First-principles data

With SevenNet-l3i5 (machine-learned potential), we obtain for Mg₄SO₃ (space group Pm3̄m) a mean atomic volume of 11.4 Å³ per atom.

Calculations on BiNbCl₈ (space group P2) with PBE+D3(BJ) yield a mean atomic volume of 28.8 Å³ per atom.

With DFT (PBE), we obtain for NaTaS2O (space group P4/mmm) a mean atomic volume of 18.6 Å³ per atom.

Experiment gives Li4RhH4 (I4/m) a volume of 9.18 Å³/atom (diffraction). With DFT (PBEsol), we obtain for Li₄RhH₄ (space group I4/m) a mean atomic volume of 8.8 Å³ per atom.

Experiment gives TaTe4 (P4cc) a volume of 28.89 Å³/atom (diffraction). Calculations on tantalum tetratelluride (space group P4/mcc) with DFT (r2SCAN) yield a mean atomic volume of 30.3 Å³ per atom.

With rigid-ion Morse (force field), we obtain for MnZnO2 (space group P-6m2) (remark: not the ground state) a mean atomic volume of 11.9 Å³ per atom.

Experimentally, ZnO (P63mc) has a volume of 11.90 Å³/atom (293 K, diffraction). With PW91, we obtain for rock-salt ZnO (space group Fm-3m) a mean atomic volume of 10.1 Å³ per atom.

With PBE+D3(BJ), we obtain for ZrSeTe (space group R3m) a mean atomic volume of 27.0 Å³ per atom.

With PET-OMat-S (machine-learned potential), we obtain for Al4Sb3As (space group P-43m) a mean atomic volume of 28.5 Å³ per atom.

Calculations on LiCdO₂ (space group R3̄m) with DFT (PBEsol) yield a mean atomic volume of 10.8 Å³ per atom.

With WC, we obtain for Al₆As₄SbP (space group Cm) a mean atomic volume of 23.8 Å³ per atom.

Calculations on Cs₄SnPb₃F₁₂ (space group Im3̄m) with DFT (PBEsol) yield a mean atomic volume of 21.8 Å³ per atom.

As measured, CaF2 (Fm-3m) has a volume of 13.59 Å³/atom (diffraction). Calculations on cubic calcium fluoride with DFT (PBE) yield a mean atomic volume of 14.0 Å³ per atom.

Calculations on CdHg₂ZnS₄ (space group Amm2) with Stillinger-Weber (force field) yield a mean atomic volume of 23.7 Å³ per atom.

Calculations on HfZr₄N₅ (space group Immm) with DFT (PBEsol) yield a mean atomic volume of 11.7 Å³ per atom.

Experiment gives ScN (Fm-3m) a volume of 11.39 Å³/atom (diffraction). Calculations on rock-salt scandium nitride (space group Fm3̄m) with DFT (r2SCAN) yield a mean atomic volume of 11.5 Å³ per atom.